Simulation summary

Q: What does DFT (r2SCAN) give for K2SnO3 (Pnma)?
A: The formation energy is -1.78 eV per atom.

Task: estimate the r2SCAN+rVV10 result for RbLiSe (P4/nmm).
Answer: formation energy -1.39 eV per atom

Q: What does DFT (r2SCAN) give for Pd2B (Pnnm)?
A: The formation energy is -0.28 eV per atom.

Task: estimate the r2SCAN+rVV10 result for CdGaI3 (R-3).
Answer: formation energy -0.49 eV per atom

Q: What does DFT-PBE give for BaTh3Ir4 (Pmmn)?
A: The formation energy is -0.76 eV per atom.

Task: estimate the DFT (r2SCAN) result for NaHf4P5 (P63/mmc).
Answer: formation energy -1.22 eV per atom

Q: What does DFT-PBE give for AcS (Fm-3m)?
A: The formation energy is -2.02 eV per atom.

Task: estimate the DFT (r2SCAN) result for Sr3Pd13Sb2 (P4/mmm).
Answer: formation energy -0.43 eV per atom

Experiment gives BiPO4 (monoclinic, P21/c) a formation enthalpy of -1173 kJ/mol.
Q: What does DFT (r2SCAN) give for bismuth orthophosphate (I41/a)?
A: The formation energy is -2.04 eV per atom.

Task: estimate the DFT (r2SCAN) result for NdMg2Rh (Cmcm).
Answer: formation energy -0.46 eV per atom

Task: estimate the DFT (r2SCAN) result for YScAl2O6 (Pmc21).
Answer: formation energy -3.58 eV per atom

In the lab, SrSeO3 (phase not stated) shows a formation enthalpy of -250.4 kcal/mol (298 K).
Q: What does rev-vdW-DF2 give for strontium selenite (P21/m)?
A: The formation energy is -2.02 eV per atom.

Experiment gives GaO(OH) (Pnma) a formation enthalpy of -705.1 kJ/mol (powder, from solubility measurements and heat-capacity entropy).
Q: What does DFT (r2SCAN) give for β-gallium oxide hydroxide (Pmn21)?
A: The formation energy is -1.71 eV per atom.

Task: estimate the DFT (r2SCAN) result for B2 LiPd.
Answer: formation energy -0.39 eV per atom

Task: estimate the DFT (r2SCAN) result for GdY2Zn3 (P4/mmm).
Answer: formation energy -0.37 eV per atom

Task: estimate the r2SCAN+rVV10 result for Sr4AsCl5 (Immm).
Answer: formation energy -2.53 eV per atom